Task: estimate the HSE06+D3 result for orthorhombic FeHoO3 (remark: 4f levels left out).
Answer: theoretical band gap 3.6 eV
When it is measured, the band gap is 2.07 eV (orthorhombic GdFeO3-type perovskite, powder, 300 K, UV-Vis-NIR absorption).

Q: What does DFT-HSE06 give for Cs2Sb (Pnma) (remark: it relaxed far from the starting structure)?
A: The theoretical band gap is 0.7 eV.